Simulation summary

At the HSEsol level, the (110) surface plane of Hf2 Nb2 Zn1 (space group I4/mmm, No. 139) (d$_{slab}$ = 4.7 Å) shows a calculated energy band gap of 0.00 eV. According to r²SCAN+D3(BJ), a sheet of ordered Sb$_{2}$S$_{0.5}$Te$_{2.5}$ (space group Cm, No. 8) (N = 2 layers) has a calculated energy band gap of 0.47 eV. According to optPBE-vdW, a (110) film of La5 Sc1 Zn4 (about 8 Å thick, with mercury in place of the outermost zinc) has a calculated energy band gap of 0.00 eV. According to r2SCAN, a (11-20) film of Sc2SiS (about 7 Å thick ({110} on the underlying cubic axes), with Y for the outermost Sc) has a calculated energy band gap of 0.00 eV. At the HSE06 level, the (100) surface plane of Ag1 Ga1 Mg2 S4 (space group I$\bar{4}$2m, No. 121) (d$_{slab}$ = 14.2 Å) shows a calculated energy band gap of 2.50 eV. According to HSEsol, HfZr2Pt2NiAl3 (space group Amm2) has a calculated energy band gap of 0.00 eV. According to MN15, F6 Rb3 Rh1 (space group P$\bar{3}$m1, No. 164) has a calculated energy band gap of 7.14 eV. According to HSE06, Cu5 Mg1 (space group C2/m, No. 12) has a calculated energy band gap of 0.00 eV. At the PBEsol level, Sc8FeRu3Pd4 (space group I4/mmm) shows a calculated energy band gap of 0.00 eV. According to SCAN0, Ni1 O4 P1 (space group I4$_{1}$md, No. 109) has a calculated energy band gap of 2.67 eV. At the HSE06 level, the (10$\bar{1}$0) surface plane of Mo2 Zn1 (space group P$\bar{3}$m1, No. 164) (d$_{slab}$ = 7.7 Å) shows a calculated energy band gap of 0.00 eV. At the PBEsol level, B1 Mn6 Si2 (space group P$\bar{6}$2m, No. 189) shows a calculated energy band gap of 0.00 eV. According to HSE06, the (100) surface of MgTiZn (space group P4/nmm) (7.9 Å film) has a calculated energy band gap of 0.00 eV. According to HSE06, Hg3 S1 Se3 Te2 Zn3 (space group Cm, No. 8) has a calculated energy band gap of 0.82 eV. According to r2SCAN, the (10$\bar{1}$0) surface plane of Cu2 Ga1 Ru1 Sc4 (space group R$\bar{3}$m, No. 166) (d$_{slab}$ = 5.3 Å) has a calculated energy band gap of 0.00 eV. At the mBEEF level, a sheet of Hf3 S4 Se6 Ti2 (space group Cm, No. 8) (N = 2 layers) shows a calculated energy band gap of 0.45 eV. According to HSE06, the (010) surface plane of F2 Mn1 O1 (space group P2$_{1}$/c, No. 14) (d$_{slab}$ = 9.8 Å) has a calculated energy band gap of 1.32 eV. At the optPBE-vdW level, the (100) surface plane of GdFeO3-type LaTiO$_{3}$ (d$_{slab}$ = 5.6 Å) shows a calculated energy band gap of 0.00 eV. In experiments on bulk LaTiO3 (Pnma), the band gap is 0.2 eV (300 K, optical conductivity). According to HSE06, the (010) surface of Ta2SnO6 (space group C2/m) (3.8 Å film) has a calculated energy band gap of 2.99 eV. At the HSE06 level, the (100) surface plane of As1 Sr1 (space group Immm, No. 71) (d$_{slab}$ = 11.4 Å) shows a calculated energy band gap of 0.40 eV. According to PBEsol, S3 Sc4 (space group Cmmm, No. 65) has a calculated energy band gap of 0.00 eV. At the HISS level, the (100) surface plane of Fe2 Ge2 Yb1 (space group I4/mmm, No. 139) (d$_{slab}$ = 5.8 Å) shows a calculated energy band gap of 0.00 eV. As measured, bulk Fe2 Ge2 Yb1 (I4/mmm) has a band gap of 0 eV (a metal, no gap). According to HSE06, the (110) surface of Al2SbBi (space group I-42d) (13.3 Å film) has a calculated energy band gap of 1.04 eV. According to N12-SX, Al2 In3 P3 Sb2 (space group Cm, No. 8) has a calculated energy band gap of 0.43 eV.